Computed values

BNbO4 (#216)
functional: PBEsol
remark: without LO-TO splitting
ω_max(Γ): 1116 1/cm

intermetallic BaZn2AlSn (#107)
functional: SevenNet-0 (machine-learned potential)
remark: doubtful: it relaxed to a cell whose proportions differ from the given one's by over 8%; without LO-TO splitting
ω_max(Γ): 204 1/cm

LiCa2PSe (#123)
functional: PBEsol
remark: without LO-TO splitting
ω_max(Γ): 718 1/cm

Li2O (P42/mnm)
functional: PBEsol
remark: without LO-TO splitting
ω_max(Γ): 692 1/cm
measured: Li2O (antifluorite, Fm-3m): highest zone-centre phonon = 520 cm⁻¹ (powder, Raman spectroscopy)

SbNO (#9), biaxially strained by +0.5% in the (001) plane
functional: r²SCAN
remark: without LO-TO splitting
ω_max(Γ): 886 1/cm

Sn3SeS5 (R3)
functional: LDA
remark: without LO-TO splitting
ω_max(Γ): 328 1/cm

GaAl2As3 (gallium aluminum arsenide) (#44)
functional: r²SCAN
remark: without LO-TO splitting
ω_max(Γ): 362 1/cm

CuPt-ordered GaAlAs2, at 2 GPa
functional: PBEsol
remark: without LO-TO splitting
ω_max(Γ): 370 1/cm

BeZn3Se2Te2 (#25), at 4.5 GPa
functional: r²SCAN
remark: without LO-TO splitting
ω_max(Γ): 507 1/cm

LaLu3O6 (Pmn21)
functional: PBEsol
remark: without LO-TO splitting
ω_max(Γ): 589 1/cm

CdHg3ZnSe5 (Imm2), at 2 GPa
functional: Stillinger-Weber (force field)
remark: without LO-TO splitting
ω_max(Γ): 311 1/cm

AlB2-type HfB2 (P6/mmm), +2.25% biaxial strain in the (10-10) plane
functional: PBEsol
remark: without LO-TO splitting
ω_max(Γ): 833 1/cm

Al3BP3As (Pmm2)
functional: GFN1-xTB (tight binding)
remark: without LO-TO splitting
ω_max(Γ): 548 1/cm

ZrNb2Mn (Immm)
functional: r²SCAN
remark: without LO-TO splitting
ω_max(Γ): 240 1/cm

SrZnTeO5 (#15)
functional: HISS
remark: without LO-TO splitting
ω_max(Γ): 868 1/cm

In3AlN3P (Cm)
functional: r²SCAN
remark: without LO-TO splitting
ω_max(Γ): 644 1/cm